Calculations on CrSi17N24 [Pm] with DFT (r2SCAN) yield a bulk modulus of 248 GPa.
With DFT (r2SCAN), we obtain for europium dicarbide [I4/mmm] a bulk modulus of 58 GPa.
Calculations on ScHfN2 [R-3m] with DFT (r2SCAN) yield a bulk modulus of 244 GPa.
Calculations on Ta3YO9 [P2_1] with DFT (r2SCAN) yield a bulk modulus of 148 GPa.
With r²SCAN+rVV10, we obtain for Sc3Te2S2 [C2/m] a bulk modulus of 63 GPa.
With r²SCAN+rVV10, we obtain for Mg6PdIn3 [P21/m] a bulk modulus of 51 GPa.
With DFT (r2SCAN), we obtain for Ho6TlGa2 [Immm] a bulk modulus of 59 GPa.
With DFT (PBEsol), we obtain for CuPt-ordered Ga0.5Al0.5As a bulk modulus of 71 GPa.
Calculations on GaCuCa2 [P2_1/m] with DFT (r2SCAN) yield a bulk modulus of 39 GPa.
With r²SCAN+rVV10, we obtain for ThGdTe6 [Pm] a bulk modulus of 28 GPa.
With DFT (PBEsol), we obtain for FeMn2Si [F-43m] a bulk modulus of 267 GPa.
With DFT (PBEsol), we obtain for C54 TiSi2 [Fddd] a bulk modulus of 153 GPa. In the lab, it shows a bulk modulus of 148.9 GPa (single crystal, Hill average of Nakamura's measured elastic constants).
Calculations on PtY2S [Cmcm] with DFT (r2SCAN) yield a bulk modulus of 99 GPa.
Calculations on MgLi4 [R-3m] with DFT (r2SCAN) yield a bulk modulus of 18 GPa.
Calculations on Ir3MoHf4 [I4/mmm] with DFT (r2SCAN) yield a bulk modulus of 212 GPa.
Calculations on Lu3BiO6 [R-3] with DFT (r2SCAN) yield a bulk modulus of 150 GPa.